Simulation summary

hexagonal Ta2Nb2MoWN6 in P-6 by PBE -> volume 11.3 Å³/atom
zinc telluride, +3% uniaxial strain along [110] by MACE-MPA-0 (machine-learned potential) -> volume 30.2 Å³/atom [lab value: unstrained ZnTe (F-43m): volume = 28.08 Å³/atom (diffraction)]